Simulation summary

1. silver(II) sulfate (I-4): MACE-MPA-0 (machine-learned potential) (remark: doubtful: it relaxed to a cell whose proportions differ from the given one's by over 8%) elastic stiffness constant C44 11.81 GPa, Voigt-Reuss-Hill Poisson ratio ν_VRH 0.209, longitudinal wave velocity of the polycrystalline aggregate 2.966 km/s, polycrystalline transverse sound velocity 1.798 km/s, Debye temperature from elastic constants 236.0 K
2. MgTlO6I (P312): r²SCAN elastic stiffness constant C44 41.82 GPa, Voigt-Reuss-Hill Poisson ratio ν_VRH 0.317, longitudinal wave velocity of the polycrystalline aggregate 5.463 km/s, polycrystalline transverse sound velocity 2.829 km/s, Debye temperature from elastic constants 410.6 K
3. Pb2CaNSb (P4/mmm): PET-OMat-S (machine-learned potential) elastic stiffness constant C44 26.66 GPa, Voigt-Reuss-Hill Poisson ratio ν_VRH 0.319, longitudinal wave velocity of the polycrystalline aggregate 3.316 km/s, polycrystalline transverse sound velocity 1.710 km/s, Debye temperature from elastic constants 194.0 K
4. MgZnIn2 (R-3m): PBEsol elastic stiffness constant C44 24.02 GPa, Voigt-Reuss-Hill Poisson ratio ν_VRH 0.332, longitudinal wave velocity of the polycrystalline aggregate 3.476 km/s, polycrystalline transverse sound velocity 1.744 km/s, Debye temperature from elastic constants 209.4 K
5. Sc4Ag2HgAl (R-3m): PET-OMat-S (machine-learned potential) elastic stiffness constant C44 28.16 GPa, Voigt-Reuss-Hill Poisson ratio ν_VRH 0.321, longitudinal wave velocity of the polycrystalline aggregate 4.372 km/s, polycrystalline transverse sound velocity 2.246 km/s, Debye temperature from elastic constants 273.1 K
6. LiGeP (P6_3mc): PET-MAD-S 1.6 (machine-learned potential) elastic stiffness constant C44 19.19 GPa, Voigt-Reuss-Hill Poisson ratio ν_VRH 0.253, longitudinal wave velocity of the polycrystalline aggregate 4.997 km/s, polycrystalline transverse sound velocity 2.874 km/s, Debye temperature from elastic constants 360.1 K
7. V7Mn (I4/mmm): MACE-MPA-0 (machine-learned potential) elastic stiffness constant C44 43.80 GPa, Voigt-Reuss-Hill Poisson ratio ν_VRH 0.368, longitudinal wave velocity of the polycrystalline aggregate 6.530 km/s, polycrystalline transverse sound velocity 2.980 km/s, Debye temperature from elastic constants 425.9 K
8. La5As4P (R-3m): SevenNet-l3i5 (machine-learned potential) elastic stiffness constant C44 44.99 GPa, Voigt-Reuss-Hill Poisson ratio ν_VRH 0.286, longitudinal wave velocity of the polycrystalline aggregate 4.356 km/s, polycrystalline transverse sound velocity 2.383 km/s, Debye temperature from elastic constants 256.9 K
9. Sn3Ge12Si (P3m1): MACE-MPA-0 (machine-learned potential) elastic stiffness constant C44 28.11 GPa, Voigt-Reuss-Hill Poisson ratio ν_VRH 0.289, estimated Vickers hardness (empirical correlation) 4.718 GPa, longitudinal wave velocity of the polycrystalline aggregate 4.526 km/s, polycrystalline transverse sound velocity 2.464 km/s, Debye temperature from elastic constants 278.7 K
10. CsAg2PS4 (I-42m): PBEsol elastic stiffness constant C44 4.04 GPa
11. Sr4HgPb2 (R-3m): SevenNet-l3i5 (machine-learned potential) elastic stiffness constant C44 10.55 GPa, Voigt-Reuss-Hill Poisson ratio ν_VRH 0.315, longitudinal wave velocity of the polycrystalline aggregate 2.618 km/s, polycrystalline transverse sound velocity 1.360 km/s, Debye temperature from elastic constants 133.9 K
12. LuAgCuAl (F-43m): r²SCAN elastic stiffness constant C44 28.40 GPa, Voigt-Reuss-Hill Poisson ratio ν_VRH 0.388, longitudinal wave velocity of the polycrystalline aggregate 3.942 km/s, polycrystalline transverse sound velocity 1.686 km/s, Debye temperature from elastic constants 219.1 K
13. ScCuNiGe2 (I-4m2): MACE-MPA-0 (machine-learned potential) elastic stiffness constant C44 53.34 GPa, Voigt-Reuss-Hill Poisson ratio ν_VRH 0.328, longitudinal wave velocity of the polycrystalline aggregate 5.201 km/s, polycrystalline transverse sound velocity 2.633 km/s, Debye temperature from elastic constants 352.2 K
14. TlGa3Al3Sb7 (R3m): PET-OMat-S+D3(BJ) (machine-learned potential) elastic stiffness constant C44 22.36 GPa, Voigt-Reuss-Hill Poisson ratio ν_VRH 0.281, longitudinal wave velocity of the polycrystalline aggregate 3.925 km/s, polycrystalline transverse sound velocity 2.165 km/s, Debye temperature from elastic constants 231.1 K
15. CrCu4 (I4/m): MACE-MPA-0 (machine-learned potential) elastic stiffness constant C44 76.33 GPa, Voigt-Reuss-Hill Poisson ratio ν_VRH 0.362, longitudinal wave velocity of the polycrystalline aggregate 4.649 km/s, polycrystalline transverse sound velocity 2.159 km/s, Debye temperature from elastic constants 310.6 K
16. TiNb2Sn (P4_2/mmc): PET-OMat-S (machine-learned potential) (remark: doubtful: the cell is unstable against strain in DFT) elastic stiffness constant C44 28.26 GPa, Voigt-Reuss-Hill Poisson ratio ν_VRH 0.413, longitudinal wave velocity of the polycrystalline aggregate 4.651 km/s, polycrystalline transverse sound velocity 1.791 km/s, Debye temperature from elastic constants 227.9 K
17. AuSbO2 (P6_3/mmc): MACE-MPA-0 (machine-learned potential) elastic stiffness constant C44 10.76 GPa, Voigt-Reuss-Hill Poisson ratio ν_VRH 0.402, longitudinal wave velocity of the polycrystalline aggregate 3.382 km/s, polycrystalline transverse sound velocity 1.368 km/s, Debye temperature from elastic constants 177.0 K
18. NaYPo2 (R-3m): PET-MAD-S 1.6 (machine-learned potential) elastic stiffness constant C44 16.65 GPa, Voigt-Reuss-Hill Poisson ratio ν_VRH 0.228, longitudinal wave velocity of the polycrystalline aggregate 2.856 km/s, polycrystalline transverse sound velocity 1.696 km/s, Debye temperature from elastic constants 173.5 K
19. VCuCd2 (P4/mmm): r²SCAN (remark: not the ground state; doubtful) elastic stiffness constant C44 51.52 GPa, Voigt-Reuss-Hill Poisson ratio ν_VRH 0.330, longitudinal wave velocity of the polycrystalline aggregate 4.041 km/s, polycrystalline transverse sound velocity 2.036 km/s, Debye temperature from elastic constants 262.8 K
20. Fe2AgMg3 (P4/mmm): EAM (force field) elastic stiffness constant C44 45.35 GPa, Voigt-Reuss-Hill Poisson ratio ν_VRH 0.340, longitudinal wave velocity of the polycrystalline aggregate 5.625 km/s, polycrystalline transverse sound velocity 2.773 km/s, Debye temperature from elastic constants 356.1 K
21. Ti3W3Al2C4 (P3m1): MACE-MPA-0 (machine-learned potential) elastic stiffness constant C44 162.0 GPa, Voigt-Reuss-Hill Poisson ratio ν_VRH 0.250, longitudinal wave velocity of the polycrystalline aggregate 7.178 km/s, polycrystalline transverse sound velocity 4.144 km/s, Debye temperature from elastic constants 594.3 K
22. WPd2Pt (I4/mmm): EAM (force field) elastic stiffness constant C44 53.51 GPa, Voigt-Reuss-Hill Poisson ratio ν_VRH 0.433, longitudinal wave velocity of the polycrystalline aggregate 3.985 km/s, polycrystalline transverse sound velocity 1.372 km/s, Debye temperature from elastic constants 185.2 K
23. PtCo3Al4 (P4/mmm): PET-OMat-S (machine-learned potential) elastic stiffness constant C44 110.0 GPa, Voigt-Reuss-Hill Poisson ratio ν_VRH 0.286, longitudinal wave velocity of the polycrystalline aggregate 6.061 km/s, polycrystalline transverse sound velocity 3.316 km/s, Debye temperature from elastic constants 475.8 K
24. In2AsPO6 (R3m): MACE-MPA-0+D3(BJ) (machine-learned potential) elastic stiffness constant C44 5.23 GPa, Voigt-Reuss-Hill Poisson ratio ν_VRH 0.435, longitudinal wave velocity of the polycrystalline aggregate 4.525 km/s, polycrystalline transverse sound velocity 1.536 km/s, Debye temperature from elastic constants 207.5 K
25. Ag6CdGa (P4/mmm), using the Ag6ZnGa cell parameters: PET-MAD-S 1.6 (machine-learned potential) elastic stiffness constant C44 42.74 GPa, Voigt-Reuss-Hill Poisson ratio ν_VRH 0.378, longitudinal wave velocity of the polycrystalline aggregate 3.545 km/s, polycrystalline transverse sound velocity 1.571 km/s, Debye temperature from elastic constants 206.2 K
26. theta-Al2Cu: EAM (force field) elastic stiffness constant C44 60.08 GPa, Voigt-Reuss-Hill Poisson ratio ν_VRH 0.319, longitudinal wave velocity of the polycrystalline aggregate 6.863 km/s, polycrystalline transverse sound velocity 3.540 km/s, Debye temperature from elastic constants 481.5 K; vs lab value: Poisson's ratio 0.34, Debye temperature 402 K (single crystal, from elastic constants, pulse-echo-overlap elastic constants at 4.2 K)
27. Hg3MgSTe3 (R3m): SG4 elastic stiffness constant C44 9.95 GPa, Voigt-Reuss-Hill Poisson ratio ν_VRH 0.372, longitudinal wave velocity of the polycrystalline aggregate 2.917 km/s, polycrystalline transverse sound velocity 1.317 km/s, Debye temperature from elastic constants 139.5 K
28. TaNbPd3 (P4mm): PET-OMat-S (machine-learned potential) elastic stiffness constant C44 85.82 GPa, Voigt-Reuss-Hill Poisson ratio ν_VRH 0.403
29. LaNiSn (P-62m): MACE-MPA-0 (machine-learned potential) elastic stiffness constant C44 48.16 GPa, Voigt-Reuss-Hill Poisson ratio ν_VRH 0.297, longitudinal wave velocity of the polycrystalline aggregate 3.868 km/s, polycrystalline transverse sound velocity 2.080 km/s, Debye temperature from elastic constants 245.8 K
30. Pb9SnBi2 (P4/mmm): PET-OMat-S (machine-learned potential) elastic stiffness constant C44 7.81 GPa, Voigt-Reuss-Hill Poisson ratio ν_VRH 0.414, longitudinal wave velocity of the polycrystalline aggregate 2.226 km/s, polycrystalline transverse sound velocity 0.852 km/s, Debye temperature from elastic constants 90.79 K
31. Y4Au3Sb (I4/mmm), using the Ca4Au3Sb cell parameters: PET-MAD-S 1.6 (machine-learned potential) elastic stiffness constant C44 12.98 GPa, Voigt-Reuss-Hill Poisson ratio ν_VRH 0.377, longitudinal wave velocity of the polycrystalline aggregate 3.301 km/s, polycrystalline transverse sound velocity 1.466 km/s, Debye temperature from elastic constants 168.7 K
32. Co3Ga2Ge2 (R-3m): PET-OMat-S (machine-learned potential) elastic stiffness constant C44 67.25 GPa, Voigt-Reuss-Hill Poisson ratio ν_VRH 0.305, longitudinal wave velocity of the polycrystalline aggregate 5.402 km/s, polycrystalline transverse sound velocity 2.863 km/s, Debye temperature from elastic constants 403.4 K